orthorhombic Fr1 I4 Na3 (space group Cmmm, No. 65) was studied in TASK, where its effective mass of electrons equals 0.36 mₑ. Mg3ZnO4 (space group Cmmm) (at 8 GPa) was studied in mBJ, where its calculated smallest direct gap equals 5.645 eV. Within r²SCAN, orthorhombic Al1 As2 B4 Sb3 (space group Imm2, No. 44) (+0.75% uniaxial strain along [001]) is found to have a min. optical phonon freq. at Γ (imag. as negative) of 60.74 cm⁻¹. Within GGA-PBEsol, orthorhombic Ba1 Cu3 O5 Sr1 (space group Amm2, No. 38) (-3% biaxial strain in the (001) plane, other dimensions held) (remark: doubtful: two programs disagree under PBEsol) is found to have a strain energy of 19.42 meV/atom. Y2PtAu (space group P4/mmm) was studied in GGA-PBEsol, where its calculated VBM–CBM gap equals 0.00 eV. GaBP2 (space group Cm) was studied in GGA-PBEsol, where its effective mass of electrons equals 0.31 mₑ. monoclinic ordered Sc0.75Ga0.25N (space group C2/m, No. 12) (on the lattice of Sc3InN4) was studied in r²SCAN, where its calculated VBM–CBM gap equals 1.02 eV. Within r²SCAN, D022 NbPd3 (space group I4/mmm) (+5.4% shear strain between [110] and [001]) is found to have a mean nearest-neighbor separation of 2.744 Å, a min. Pd–1NN distance of 2.742 Å and a maximum first-shell bond length around palladium of 2.855 Å. Within r²SCAN, rhombohedral Al2 In3 P4 Sb1 (space group R3m, No. 160) (remark: doubtful: the gap is so narrow that the bands may be crossed or inverted) is found to have a calculated VBM–CBM gap of 0.07 eV. Within GGA-PBEsol, monoclinic Ge3 Si2 Sn1 (space group Cm, No. 8) is found to have an enthalpy of formation of 0.05 eV per atom. Within r²SCAN, delafossite CuAlO2 (space group R-3m) (+1.5% biaxial strain in the (10-10) plane) is found to have a mean atomic volume of 10.1 Å³/atom. Experimentally, unstrained CuAlO2 (R-3m) has a volume of 10.04 Å³/atom (diffraction). Within TM, tetragonal Al1 Ga2 P2 Sb1 (space group I-4m2, No. 119) is found to have a mean atomic volume of 22.5 Å³/atom. hexagonal Au1 In1 Zr1 (space group P63mc, No. 186) was studied in r²SCAN+SOC, where its mean atomic volume equals 21.0 Å³/atom. orthorhombic Be1 Mn2 O3 (space group Imm2, No. 44) was studied in r²SCAN (remark: not the ground state), where its calculated VBM–CBM gap equals 0.35 eV. Within DFT-LDA, monoclinic Pb1 Si5 Sn2 (space group Cm, No. 8) is found to have a mean atomic volume of 24.4 Å³/atom. monoclinic Nb8 Ni3 Ru1 (space group C2/m, No. 12) (-3% biaxial strain in the (001) plane) was studied in r²SCAN, where its maximum first-shell bond length around nickel equals 2.832 Å and its out-of-plane strain normal to (001) equals 3.439 %. orthorhombic N3 Nb1 Zr2 (space group Immm, No. 71) was studied in PBEsol+DMFT, where its calculated VBM–CBM gap equals 0.00 eV. Within r²SCAN+D4, rhombohedral F3 Na3 O3 Te1 (space group R3, No. 146) (remark: doubtful) is found to have a hole effective mass (harmonic mean over directions) of 5.625 mₑ. SrCaMg4In2Sn2 (space group Amm2) was studied in DFT-LDA, where its calculated VBM–CBM gap equals 0.00 eV. In3GaN2As2 (space group Cm) (-1% biaxial strain in the (010) plane) was studied in HSE, where its mean atomic volume equals 19.5 Å³/atom. Within GGA-PBEsol, rhombohedral Ga1 Ru1 Sr2 (space group R3m, No. 160) (+1.5% biaxial strain in the (0001) plane) is found to have a min. optical phonon freq. at Γ (imag. as negative) of 74.12 cm⁻¹. monoclinic Br4 Cl2 Cs1 Rb5 (space group C2/m, No. 12) was studied in vdW-DF2, where its hole effective mass (harmonic mean over directions) equals 1.750 mₑ and its mixing energy relative to Cs3ClBr2 and Rb3ClBr2 in the Immm structure equals 2.832 meV/atom. Within SCAN, trigonal ordered Ge0.75Si0.25 (space group P3m1, No. 156) (-2% biaxial strain in the (0001) plane) is found to have a calculated smallest direct gap of 0.478 eV. trigonal As3 Ga3 In1 Sb1 (space group P3m1, No. 156) was studied in GGA-PBEsol, where its polycrystalline shear modulus in the Voigt-Reuss-Hill approximation equals 31.62 GPa, its VRH Young's modulus equals 80.55 GPa, its single-crystal elastic constant C11 equals 102.9 GPa, its single-crystal elastic constant C12 equals 42.57 GPa, its single-crystal elastic constant C13 equals 28.71 GPa and its single-crystal elastic constant C33 equals 128.5 GPa.